Crystal & Symmetry & Case & Functional & Remark & Result & observed \\
\hline
GaFeMnO4 & Imma & transition: Curie & PBE+U linear response & - & linear-response Curie–Weiss temperature ΘCW -915 K; spin-wave bandwidth (linear response) 94 meV & - \\
silver antimony sulfide & C2 & - & HSE06 & - & calculated minimum direct energy gap 1.56 eV & AgSbS2 (miargyrite, monoclinic, Cc): band gap = 1.72 eV (powder, diffuse reflectance spectroscopy) \\
Tl4RbCl5 & R-3m & - & HSE06 & - & calculated VBM–CBM gap 3.46 eV & - \\
Mn3O5 & C2/m & - & r2SCAN+U & - & V/N 11.3 Å³/atom & - \\
CsCl-type TlMg & - & - & r2SCAN & - & K0 41 GPa & - \\
WTeSe & Pm & - & r2SCAN+rVV10 & - & D_calc 9.22 g/cc; ΔE vs. competing phases 32 meV/atom; cohesive energy 4.84 eV/atom & - \\
BaNa2SiO4 & I-42m & - & r2SCAN & - & formation energy -2.68 eV/atom & - \\
ThCs2I3Cl3 & P31m & - & r2SCAN & - & D_calc 4.07 g/cc; ΔE vs. competing phases 38 meV/atom; cohesive energy 3.70 eV/atom & - \\
copper(I) bromide-IV & P4/nmm & - & r2SCAN+D4 & - & net magnetization 0.00 Bohr magnetons per atom & - \\
Al4LuLa & F-43m & - & r2SCAN & - & K0 77 GPa & - \\
barium chloride & P-62m & - & r2SCAN & - & formation energy -2.94 eV/atom & BaCl2 (Pnma): formation enthalpy = -2.966 eV/atom (298 K, experimental value from the JANAF tables) \\
2D layered cesium antimony iodide & - & - & PBE & - & formation energy -0.92 eV/atom & - \\
CdPtSc & Cmcm & - & r2SCAN & - & calculated VBM–CBM gap 0.00 eV & - \\
MoCaF6 & R-3 & - & r2SCAN+U & - & calculated minimum direct energy gap 2.02 eV & - \\
CoNa2TeO6 & R3 & double counting: following, kelvin: 600 & PBEsol+DMFT at 600 K, paramagnetic & - & largest long-lived local moment of the paramagnet along a single axis from dynamical mean-field theory 1.0 μB; largest single-axis instantaneous local moment from dynamical mean-field theory 1.55 μB & - \\
OsCrNi2O6 & R3 & - & r2SCAN+U & the magnetic order is undecided & largest atom-resolved magnetic moment 2.34 μB; magnetisation μ0M 0.46 T & - \\